Simulation summary

NbGa3 (I4/mmm), +1.5% biaxial strain in the (001) plane by LDA → electronic density of states near the Fermi level (within about 0.2 eV) 0.159 states/eV per atom, mean Fermi velocity ⟨vF⟩ 3.432 10⁵ m/s, E_strain 7.374 meV atom⁻¹, direction-averaged in-plane stress σip (positive for tension) 5.069 GPa
rhombohedral Ni3Hf2S2 (R-3m, #166) by PBEsol → electronic density of states near the Fermi level (within about 0.2 eV) 0.677 states/eV per atom, Hill-averaged shear modulus GH 58.78 GPa, VRH Young's modulus 156.8 GPa, elastic stiffness c11 223.9 GPa, elastic stiffness c12 102.9 GPa, elastic stiffness c13 122.7 GPa
tetragonal CuWAl6 (P4/mmm, #123) by SevenNet-l3i5 (machine-learned potential) (remark: without LO-TO splitting) → top zone-centre optical mode 348 cm-1
NaCl-type BaS, +1.5% biaxial strain parallel to (111) by PBEsol → atomic volume 32 Å^3/atom; vs observed: unstrained BaS (Fm-3m): volume 32.58 Å³/atom (diffraction)
orthorhombic TiTaGe2 (Pmmm, #47) by r2SCAN → E_form -0.2 eV/atom
trigonal SrGaGeH (P3m1, #156) by PBEsol on HSE06 bands with spin–orbit coupling → μh in the basal plane at 300 K 429.2 cm²/(V s), hole mobility along the c axis at 300 K 218.5 cm²/(V s), average μh in the strain plane at 300 K 429.2 cm²/(V s), μh,⊥ (⊥ to strained plane, T = 300 K) 218.5 cm²/(V s)
cubic KTaO3 by LAK → Debye temperature from elastic constants 616.9 K; vs observed: Debye temperature 311 K (single crystal)
MoSi2-type Ti2Pd (I4/mmm), -0.75% biaxial strain in the (001) plane by PBEsol → cell length a 3.064 Å, unit cell dimension c 9.889 Å, crystal density 7.230 g/cc, average distance from each atom to its closest neighbor 2.708 Å, shortest center-to-vertex distance in the Pd coordination polyhedron 2.708 Å, longest Pd bond length in the first coordination shell 2.708 Å; vs observed: unstrained Ti2Pd (C11b, I4/mmm): a = 3.096, c = 10.104 Å
LaRu2Si2 (I4/mmm) by PBE → atomic volume 18 Å^3/atom
tetragonal AlB2P2As (I-4m2, #119) by PET-OMAD-S (machine-learned potential) → atomic volume 15 Å^3/atom
w-BN (P63mc), +4.5% shear strain between [1-100] and [0001] by PBEsol on HSE06 bands with spin–orbit coupling → electron mobility averaged over all directions at 300 K 2489 cm²/(V s), hole mobility at 300 K averaged over x, y and z 818.0 cm²/(V s); vs observed: unstrained BN (cubic, F-43m): electron mobility 200 cm²/(V s) (300 K), hole mobility 500 cm²/(V s) (300 K)
B2 AuZn (Pm-3m, #221), [111] axis strained uniaxially by +0.5% by PBEsol → cell length a 3.131 Å, crystal density 14.20 g/cc, average distance from each atom to its closest neighbor 2.707 Å, shortest center-to-vertex distance in the Au coordination polyhedron 2.707 Å, longest Au bond length in the first coordination shell 2.723 Å, average transverse strain -0.147 %; vs observed: unstrained AuZn (β' cP2, Pm-3m): a = 3.15 Å
hexagonal TiTaRu2 (P-6m2, #187) by r2SCAN → electronic density of states near the Fermi level (within about 0.2 eV) 0.909 states/eV per atom, mean Fermi velocity ⟨vF⟩ 3.695 10⁵ m/s, isotropically averaged Drude plasma energy 5.212 eV, bare in-plane plasma frequency ωp,ab 5.877 eV, Drude plasma energy ħω_p along the c axis 3.522 eV, direction-averaged ρλ 8.521 10⁻¹⁶ Ω m²
cubic Y3PbS4 (Pm-3m, #221) by LDA → E_form -1.8 eV/atom
pyrite-type OsS2 (Pa-3) by PBEsol → crystal density 9.637 g/cc, average distance from each atom to its closest neighbor 2.279 Å, cell length a 5.597 Å, Os-site bond length averaged over the 6 nearest neighbours 2.337 Å; vs observed: density 9.59 g/cm³ (erlichmanite (pyrite type), calculated from X-ray cell), a = 5.61 Å (pyrite)
antiperovskite Ca3GeN by r2SCAN → bulk resistivity at room temperature 65 uOhm cm
tetragonal Cd2HgSeTe2 (I-4m2, #119) by PET-OMat-S (machine-learned potential) → Hill-averaged shear modulus GH 14.17 GPa, VRH Young's modulus 37.70 GPa, elastic stiffness c11 60.60 GPa, elastic stiffness c12 19.80 GPa, elastic stiffness c13 31.50 GPa, elastic stiffness c33 45.74 GPa
fluorite-type BaCl2 by revPBE+D3 → Hill-averaged shear modulus GH 10.78 GPa, VRH Young's modulus 28.62 GPa, elastic stiffness c11 48.89 GPa, elastic stiffness c12 16.98 GPa, elastic stiffness c44 8.25 GPa
rhombohedral Y2ScGaN4 (R-3m, #166) by PBEsol → harmonic mean of the directional hole effective masses 0.563 mₑ, Hill-averaged shear modulus GH 85.94 GPa, VRH Young's modulus 223.5 GPa, elastic stiffness c11 332.8 GPa, elastic stiffness c12 132.3 GPa
tetragonal TiWN (I41md, #109) by PET-OMat-S (machine-learned potential) → elastic stiffness c44 67.64 GPa, polycrystalline Poisson's ratio ν (Hill average) 0.342, longitudinal sound speed in the polycrystalline material 5.536 km/s, transverse acoustic velocity vT in polycrystalline form 2.712 km/s, Debye temperature from elastic constants 392.7 K
tetragonal ordered Mg0.5Zn0.5O (P4/mmm, #123), +2.4% biaxial strain parallel to (110) by r2SCAN → E_strain 9.040 meV atom⁻¹, direction-averaged in-plane stress σip (positive for tension) 6.074 GPa
trigonal Al3NP2 (P3m1, #156), +0.8% biaxial strain parallel to (11-20) by PBEsol → E_strain 1.246 meV atom⁻¹, direction-averaged in-plane stress σip (positive for tension) 1.561 GPa
Mg3Sb2 (P-3m1), +2% uniaxial strain along [11-20] by r2SCAN → cell length a 4.557 Å, unit cell dimension c 7.226 Å, crystal density 3.985 g/cc, average distance from each atom to its closest neighbor 2.867 Å, shortest center-to-vertex distance in the Sb coordination polyhedron 2.823 Å, longest Sb bond length in the first coordination shell 3.165 Å; vs observed: unstrained Mg3Sb2 (D5_2, P-3m1): a = 4.573, c = 7.229 Å; unstrained Mg3Sb2 (P-3m1): density 4.09 g/cm³
Na3As-type Na3Sb, -1% biaxial strain parallel to (0001) by PBE+D3(BJ) → conduction-band effective mass 0.07 mₑ
rhombohedral YOF (R-3m), at 5 GPa by PBE → atomic volume 13 Å^3/atom; vs observed: YOF (R-3m) at ambient pressure: volume 13.10 Å³/atom (diffraction)
marcasite-type FeP2 (Pnnm, #58) by PBE (remark: doubtful) → harmonic mean of the directional hole effective masses 3.237 mₑ
anatase-type ZrO2 (I41/amd, #141) by PBEsol → cell length a 4.001 Å, unit cell dimension c 10.66 Å, crystal density 4.796 g/cc, average distance from each atom to its closest neighbor 2.067 Å, mean bond length at the Zr site for 6-fold coordination 2.093 Å; vs observed: ZrO2 (monoclinic, P21/c): density 5.82 g/cm³
w-AlN, -2% biaxial strain parallel to (0001) by PBEsol → cell length a 3.051 Å, unit cell dimension c 5.039 Å, crystal density 3.352 g/cc, average distance from each atom to its closest neighbor 1.869 Å, shortest center-to-vertex distance in the Al coordination polyhedron 1.869 Å, longest Al bond length in the first coordination shell 1.895 Å; vs observed: unstrained AlN (cph, P63mc): density 3.27 g/cm³ (from lattice parameter); unstrained AlN (wurtzite, P63mc): a = 3.11, c = 4.98 Å (298 K, ultrafine powder, X-ray diffraction)
half-Heusler LiInGe by PBEsol → compression modulus 48 GPa
MgPb3Se4 (Pm-3m) by PBEsol → crystal density 7.439 g/cc, average distance from each atom to its closest neighbor 2.994 Å, cell length a 5.988 Å, mean bond length at the Pb site for 6-fold coordination 2.994 Å, mean bond length at the Mg site for 6-fold coordination 2.994 Å
orthorhombic MoGeSi (Fdd2, #43) by PW91 (remark: doubtful: it includes the strain energy of another functional's geometry) → E_form -0.1 eV/atom
rock-salt RbF (Fm-3m, #225) by PBEsol → calculated bandgap 5.6 eV; vs observed: band gap 10.3 eV